First-principles data

crystal  symmetry  case  method  result  observed
copper molybdenum chloride (CuMoCl₅)  C2/m  -  r2SCAN+rVV10  theoretical band gap Eg 0.50 eV  -
cesium manganese telluride (CsMnTe₂)  I4̄2d  -  PBE  average volume per atom 39.9 Å³/atom  -
Pt₄Sn₃Bi₂ intermetallic  P6₃/mmc  -  r2SCAN  ρ 12.15 g/cm3; energy relative to the most stable decomposition products 48 meV/atom; cohesive energy per atom 4.57 eV atom⁻¹; N(EF) 0.43 per eV per atom  -
BaMg2AgIn  I4mm  -  r2SCAN  ΔHf -0.29 eV atom⁻¹  -
FeBaON  P3₁  -  r2SCAN linear response, Monte Carlo  linear-response Néel temperature TN 1194 K  -
Mn₂IrBe₃ intermetallic  P6₃/mmc  -  r2SCAN  theoretical band gap Eg 0.00 eV  -
potassium lithium beryllium phosphide (KLi₂Be₃P₃)  P6₃/mmc  compare: mixture  LDA  V_LDA 14.99 Å³/atom; energy of formation ΔEf (DFT-LDA) -0.541 eV atom⁻¹  -
calcium lead osmium oxide (CaPb₂OsO₆)  P2₁/c  -  HSE06  bandgap calculated with the HSE06 hybrid functional 0.26 eV  -
BaFeO2F  P63/mmc  -  r2SCAN+rVV10  average volume per atom 13.4 Å³/atom  -
titanium rhodium silicide (TiRhSi)  Pnma  -  r2SCAN  ΔHf -1.03 eV atom⁻¹  -
AlSeI  P2₁/m  -  r2SCAN+rVV10  relative mass loss Δm/m0 for the first I removal step 54.5 %  -
Fe₄SiO₉PF  I4̄m2  -  r2SCAN+U  max. AM spin splitting 0.44 eV; average altermagnetic spin splitting 0.167 eV; energy of the lowest non-altermagnetic order relative to the lowest altermagnetic order 7.7 meV per magnetic atom  -
molybdenum trifluoride  Cmmm  -  r2SCAN+U  magnetic moment per atom 0.00 μ_B/atom  -
Ta₅C₂S₄  P3m1  -  PBE  ρ 8.96 g/cm3; energy relative to the most stable decomposition products 17 meV/atom; cohesive energy per atom 7.13 eV atom⁻¹; N(EF) 0.37 per eV per atom  -
copper nickel oxide (CuNiO₂)  P3₁21  compare: mixture  PBE against the same mixture  PBE energy relative to the mixture of competing phases 43 meV/atom  -
K4W2OCl10  I4/mmm  -  r2SCAN+rVV10  average volume per atom 25.5 Å³/atom  volume = 26.40 Å³/atom (diffraction)